formula; space group; system; functional; remark; result; measured
t-zirconium oxide(100) surface; -; d_slab = 5.4 Å; DFT-PBE; -; ionization energy 4.74 eV; -
cubic elemental iron (Fe); No. 225; -; DFT-PBEsol; doubtful; density of states within about 0.4 eV of the Fermi level 1.613 states/eV per atom; -
tetragonal Zr2Ga; No. 140; V_Ga⁰, periodic cell with 24 atoms; optB88-vdW; -; density of states within about 0.4 eV of the Fermi level 1.025 states/eV per atom; -
PdPt3; Pm-3m; -; LAK; -; highest zone-centre vibration of the computed cell 185.8 cm⁻¹; -
trigonal InGaNAs(11-20) surface; No. 156; d_slab = 7.4 Å; RPBE; -; computed band gap 0.31 eV; -
tetragonal Fe3Co2Pt(110) surface; No. 123; d_slab = 7.8 Å; DFT (LDA); -; work function 4.84 eV; -
rhombohedral YScCl6; No. 146; free-standing 2D crystal, layer count 2; PBE+D3(BJ); doubtful: the reference from which the result counts may be unsound; ionization energy 8.22 eV; -
orthorhombic platinum monosilicide; No. 62; -; AM05; doubtful: it includes the strain energy of another functional's geometry; formation energy -0.74 eV per atom; formation enthalpy -120 kJ/mol (298.15 K)
rhombohedral MnZnSe2; No. 160; Cr_Mn (site 2 of 2), doped with 12.5% chromium; DFT-PBE; -; "net spin moment of the cell 39 μB; largest spin moment on one atom 4.212 μB"; -
Ir3Pt; Pmmn; (010) surface, 5.8 Å film; DFT-PBEsol; -; work function 5.62 eV; -
monoclinic Fe4Co; No. 15; -; DFT (r2SCAN); doubtful: it includes the strain energy of another functional's geometry; formation energy 0.62 eV per atom; -
Zn2C; P42/mnm; (001) surface, 6.6 Å film; optB86b-vdW; doubtful: it includes the strain energy of another functional's geometry; surface energy 1.41 J/m²; -
trigonal Ti3O; No. 163; F_O (site 1 of 2), site fraction 1/12; SevenNet-l3i5 (machine-learned potential); -; substitution energy 1.17 eV; -
trigonal Sn3Si5Ge4; No. 157; -; MACE-MPA-0 (machine-learned potential); -; "longitudinal speed of sound in a polycrystal 4.980 km/s; transverse speed of sound in a polycrystal 2.689 km/s; elastic Debye temperature 306.0 K"; -
orthorhombic disodium selenate (Na2SeO4); No. 70; (010)-oriented surface, d_slab = 5.2 Å; DFT-PBE; -; ionization energy 6.89 eV; -
cubic Co3Ir; No. 221; -; DFT (LDA); -; computed band gap 0.00 eV; -
orthorhombic IrNi2Au(110) surface; No. 47; d_slab = 6.5 Å; PET-OMat-S (machine-learned potential); -; surface energy 1.58 J/m²; -
Ge2SiC; P3m1; (11-20) surface, 8.8 Å film; WC; doubtful: it includes the strain energy of another functional's geometry; surface energy 0.70 J/m²; -
rhombohedral BiSbSeTe2; No. 160; free-standing 2D crystal, 1L; PBEsol+D3(BJ); doubtful; ionization energy 5.45 eV; -
Cd3SSe2; P-3m1; (11-20) surface, 7.9 Å film; DFT-PBEsol; -; ionization energy 5.34 eV; -
monoclinic CaY2Te4; No. 10; -; vdW-DF-cx; -; volume 33.4 Å³ per atom; -
Hf2Ta3C5; Immm; (010) surface, 9.0 Å film; WC; doubtful: it includes the strain energy of another functional's geometry; surface energy 1.82 J/m²; -
monoclinic YSc2AlN4(010) surface; No. 12; d_slab = 6.4 Å; DFT-PBE; -; ionization energy 3.12 eV; -
monoclinic Hf2Ta3Nb3C8; No. 8; O_C (site 1 of 8), doped with 12.5% oxygen; TPSS; -; density of states within about 0.4 eV of the Fermi level 0.299 states/eV per atom; -
zinc-blende copper monochloride(110) surface; -; d_slab = 13.4 Å; HSEsol; doubtful: the cells may differ in a second way, such as a distortion that only some of them made, so their differences needn't come from the stated change; electron affinity 3.81 eV; -
Sc3Ga2N5; I4/mmm; (110) surface, 6.6 Å film; DFT-PBEsol; -; electron affinity 3.18 eV; -
rhombohedral Zn2SSe; No. 160; V_Zn⁰ (next to 1 S and 3 Se), 28-site supercell, all Δμ = 0 relative to the elemental phases; DFT-PBEsol; -; formation energy 3.28 eV; -
tetragonal Ba2RuSnO6; No. 123; Sb_Sn, site fraction 1/4; DFT-PBEsol; -; "density of states within about 0.4 eV of the Fermi level 0.375 states/eV per atom; spin polarisation near the Fermi level -0.41 %"; -
MnP-type tungsten monophosphide(100) surface; -; d_slab = 8.5 Å; PET-MAD-S 1.6 (machine-learned potential); -; surface energy 2.48 J/m²; -
trigonal hafnium diboride (HfB2); No. 164; N_i⁰, supercell of 54 atoms, under boron-rich conditions; DFT (r2SCAN); -; formation energy 3.95 eV; -
ilmenite-type potassium metaantimonate; -; -; DFT (r2SCAN); -; volume 15.4 Å³ per atom; volume 15.11 Å³/atom (diffraction)
monoclinic In2Hf2O7(010) surface; No. 12; d_slab = 9.0 Å; DFT-PBEsol; -; computed smallest direct gap 2.840 eV; -